Simulation summary

CuWO4 (space group P21/c) | HSE06 (remark: not the ground state) | maximum local spin moment 0.781 μB; vs lab value: CuWO4 (triclinic cuproscheelite, P-1): ordered moment = 0.67 μB (for Cu)
SrCa5Zn6 (space group Cmmm), (100) slab, film thickness 7.8 Å | GGA-PBEsol | surface formation energy 0.8 J/m^2
CsKPdH4 (space group I-4m2), (100) slab, film thickness 15.2 Å | GGA-PBEsol | valence band maximum below the vacuum level 4.5 eV
Cr2Hf2C3 (space group C2/m) | GGA-PBEsol | cell length a 10.66 Å | lattice parameter b 3.076 Å | unit cell dimension c 5.176 Å | ρ 10.39 g/cm³ | average nearest-neighbor distance 2.024 Å | β angle of the conventional unit cell 110.6 °
VFe4AlSi2 (space group R-3m), (11-20) slab, film thickness 3.9 Å | WC (remark: doubtful) | vacuum work function 4.5 eV
Ag2Cu2O3 (space group C222) | r2SCAN+D3(BJ)-ATM | net spin magnetic moment per cell 7.956 μB | maximum local spin moment 0.644 μB
UPt (space group Cmcm), (001) slab, film thickness 6.0 Å | LDA (remark: doubtful) | vacuum work function 4.0 eV
RuRh2Ga3 (space group P-3m1), neutral vacant gallium site (Va(Ga)) (next to 7 Rh and 1 Ru), vs. pure elements, 36 atoms/cell | r2SCAN+D3(BJ) (remark: doubtful: it includes the strain energy of another functional's geometry) | formation enthalpy 2.5 eV
VSnPt2Se8 (space group C2/m) | BEEF-vdW (remark: doubtful: differences from other cells or methods may come from unequal k-meshes, smearings or other settings) | DOS spin polarization near EF 47.58 %
BaCu2GaS4 (space group I-42m) | r²SCAN | cell length a 6.406 Å | unit cell dimension c 8.226 Å | ρ 4.550 g/cm³ | average nearest-neighbor distance 2.410 Å | closest atom–atom distance 2.282 Å
L12 TaCo3 (space group Pm-3m), Mn substituting for Ta, 1 in 8 | r2SCAN+rVV10 | average DOS within approximately ±0.4 eV of the Fermi level 0.705 states/eV per atom | DOS spin polarization near EF -75.28 % | net spin magnetic moment per cell 21.95 μB | maximum local spin moment 3.555 μB
In2Ga4As5Sb (space group C2), phosphorus atom occupying an arsenic lattice site (P(As)) (site 1 of 3), on 1 of 10 sublattice sites | HISS+SOC | theoretical largest energy gap near the Fermi level 0.988 eV | theoretical gap between the highest occupied and lowest unoccupied levels 0.988 eV
Nb4B2SnGe (space group P-6m2), (11-20) slab, film thickness 4.9 Å | HISS (remark: doubtful) | average DOS within approximately ±0.2 eV of the Fermi level 0.276 states/eV per atom
WSiC2 (space group R3m), (11-20) slab, film thickness 9.3 Å | r²SCAN | average nearest-neighbor distance 1.896 Å | film thickness measured between the outermost atomic centers 8.063 Å | closest atom–atom distance 1.794 Å
Mg2In7 (space group P-31m), (0001) surface, 14.6 Å film | BEEF-vdW (remark: doubtful: the k-mesh, or the interpolation on it, may be too coarse) | average DOS within approximately ±0.2 eV of the Fermi level 0.435 states/eV per atom
CaLa2Pt2 (space group P4/mbm), neutral La vacancy, 30-atom cell | r2SCAN+SOC | average DOS within approximately ±0.4 eV of the Fermi level 0.697 states/eV per atom